Calculated properties

According to r²SCAN, Hg2BeSnS4 [I-42m, tetragonal] has a density of 5.79 g/cm³, an energy above competing phases of 152 meV/atom and a cohesive energy of 2.87 eV/atom.
According to r²SCAN+rVV10, K2UGeO6 [P42/m, tetragonal] has a density of 5.04 g/cm³, an energy above competing phases of -9 meV/atom and a cohesive energy of 5.50 eV/atom.
At the r²SCAN level, BaTl3 [Pm-3m, cubic] shows an energy of formation of -0.30 eV/atom.
At the LDA level, TaNbS4 [P-6m2, hexagonal] shows a volume of 17.8 Å³/atom.
At the r²SCAN level, KTmS2 [R-3m, rhombohedral] shows an energy of formation of -2.19 eV/atom.
According to r²SCAN, KCu4Se4 [P-3m1, trigonal] has a density of 5.41 g/cm³, an energy above competing phases of 33 meV/atom, a cohesive energy of 3.36 eV/atom and a states at Fermi level of 0.28 per eV per atom.
At the HSE06 level, KLuS2 [R-3m] shows a calculated band gap of 3.27 eV. Measurements on it find an optical gap of 4.03 eV (at room temperature, by photoluminescence excitation, on Eu-doped single-crystalline platelets).
According to r²SCAN+rVV10, B2O3 [P41212] has a calculated least direct gap of 6.61 eV.
At the r²SCAN level, RbKPdTe2 [Pmmn, orthorhombic] shows an electronic permittivity of 6.85.
At the LDA level, ZrNiAl [P-62m, hexagonal] shows a volume of 15.2 Å³/atom.
At the r²SCAN level, TeCl4 [P41212] shows an electronic permittivity by r2SCAN of 4.14.
At the r²SCAN level, Li2BeH4 (lithium tetrahydroberyllate) [Pc, monoclinic] shows a hydrostatic piezoelectric coefficient of 9.8 pC/N, a largest piezoelectric shear coefficient of 49.2 pC/N and a largest coupling of a shear thickness vibration of 24.4 %.
At the r²SCAN+rVV10 level, Hg5Sn2F12 [P-1, triclinic] shows a net moment of 0.00 μB/atom.
At the r²SCAN level, Sr2Nb2O7 (strontium pyroniobate) [Ima2, orthorhombic] shows a density of 5.14 g/cm³, an energy above competing phases of 35 meV/atom and a cohesive energy of 6.47 eV/atom. As measured, Sr2Nb2O7 (Cmc21) has a density of 5.1 g/cm³ (X-ray density).
According to r²SCAN+rVV10, from the optical spectrum, Pb2NbS2 [R3m, rhombohedral] has a plasma energy of the free electrons of 5.38 eV.
According to HSE06, LiInO2 [R-3m] has a calculated least direct gap of 4.15 eV, a density of 5.87 g/cm³ and an energy above competing phases of 21 meV/atom.
According to r²SCAN, SrGe3 [P63/mmc] has a density of 5.36 g/cm³, an energy above competing phases of 132 meV/atom, a cohesive energy of 3.66 eV/atom and a states at Fermi level of 0.34 per eV per atom.
At the r²SCAN+rVV10 level, Rb2NiS2 [Immm, orthorhombic] shows an energy of formation of -1.01 eV/atom.
According to r²SCAN+rVV10, an upper bound, TlCaBr2Cl [Amm2, orthorhombic] has a depth of the polar well of 17.4 meV per atom and a barrier to reversing the polarisation of 17.4 meV per atom.
At the r²SCAN+rVV10 level, K11Na10Cl21 [C2/m, monoclinic] shows an energy of formation of -2.18 eV/atom.
At the r²SCAN level, CsSnI3 (cesium tin iodide) [Pmmm, orthorhombic] shows a hole mass in the heaviest direction of 1.331 mₑ and a holes' distance to the next band at their edge of 1.45 eV.
At the r²SCAN+rVV10 level, Na3Cl [P4/mmm] shows a net moment of 0.00 μB/atom.
At the r²SCAN+rVV10 level, CsSbO2 [Pbcm, orthorhombic] shows a volume of 23.7 Å³/atom.
At the r²SCAN+rVV10 level, β-sodium disulfide shows an energy of formation of -1.02 eV/atom. As measured, it has a formation enthalpy of -398 kJ/mol for Na2S2 (powder, 298.15 K, experimental value quoted from the National Bureau of Standards tables).